DFT results

Pd2B in I4/mcm by DFT-r2SCAN → ΔHf -0.1 eV atom⁻¹
OsAl2 in Pnma by DFT-PBEsol → ΔHf -0.4 eV atom⁻¹
Cu3Au-type TiZn3 by DFT (LDA) (remark: doubtful: it includes the strain energy of another functional's geometry) → ΔHf -0.2 eV atom⁻¹
CoVS3 in P21/m by DFT-PBEsol → ΔHf -0.8 eV atom⁻¹
K2ScInO4 in P-6m2, superlattice period 2 + 2 by SevenNet-0 (machine-learned potential) → ΔHf -2.2 eV atom⁻¹
Fr2ZnCdAs2 in P-6m2, superlattice period 2 + 2 by DFT-r2SCAN → ΔHf -0.5 eV atom⁻¹
RhPb2 in Cmce by optPBE-vdW (remark: doubtful: it includes the strain energy of another functional's geometry) → ΔHf 0.0 eV atom⁻¹
Ba3Ca3S5 in C2/m, 2 + 2 superlattice by SCAN+rVV10 (remark: doubtful: it includes the strain energy of another functional's geometry) → ΔHf -2.2 eV atom⁻¹
AuSn2 in Fm-3m by vdW-DF3-opt2 → ΔHf -0.1 eV atom⁻¹; vs experiment: AuSn2 (ε, orthorhombic, Pbca): formation enthalpy -42.5 kJ/mol
Ti2TaMoGeSi in P4mm, 1 + 1 superlattice by DFT-PBEsol → ΔHf -0.4 eV atom⁻¹
ScInAl2Sb4 in P3m1, superlattice period 1 + 1 by DFT-r2SCAN → ΔHf -0.2 eV atom⁻¹
Pd2NiPtSi2 in P-4m2, superlattice period 1 + 1 by N12 → ΔHf -0.8 eV atom⁻¹
NaPoSeS in P2/c, superlattice period 2 + 2 by DFT-HSE06 (remark: doubtful: it includes the strain energy of another functional's geometry) → ΔHf -0.5 eV atom⁻¹
L12 Pt3Al by optPBE-vdW (remark: doubtful: it includes the strain energy of another functional's geometry) → ΔHf -0.7 eV atom⁻¹; vs experiment: Pt3Al (P4/mbm): formation enthalpy -280 kJ/mol (quoted from the de Boer 1988 and Pretorius 1991 compilations)
Y2SnGe in Amm2, superlattice period 1 + 1 by r²SCAN-L (remark: doubtful: it includes the strain energy of another functional's geometry) → ΔHf -0.8 eV atom⁻¹
MgY3C in Pm-3m by DFT-r2SCAN → ΔHf -0.3 eV atom⁻¹
FrKAgAuTe2 in P-3m1, superlattice period 2 + 2 by DFT-HSE06 → ΔHf -0.7 eV atom⁻¹
CoPdPt6Si2Ge2 in P1, superlattice period 2 + 2 by DFT-HSE06 → ΔHf -0.6 eV atom⁻¹
Zr2Fe3W in R-3m by r²SCAN+rVV10 → ΔHf -0.1 eV atom⁻¹
SrPt2Sb2 in P4/nmm by MS-PBEl (remark: doubtful: it includes the strain energy of another functional's geometry) → ΔHf -0.8 eV atom⁻¹
Co2NiCuIn4 in Pmm2 by DFT-HSE06 (remark: doubtful) → ΔHf 0.0 eV atom⁻¹
ZrTl3Cd3 in R3m, 2 + 2 superlattice by PET-MAD-S 1.6 (machine-learned potential) → ΔHf 0.0 eV atom⁻¹
Zn2Cd2SeTe3 in R3m, superlattice period 2 + 2 by MACE-MPA-0 (machine-learned potential) → ΔHf -0.5 eV atom⁻¹
CaMnAsH in P4/nmm by DFT (LDA) (remark: doubtful: it includes the strain energy of another functional's geometry) → ΔHf -0.7 eV atom⁻¹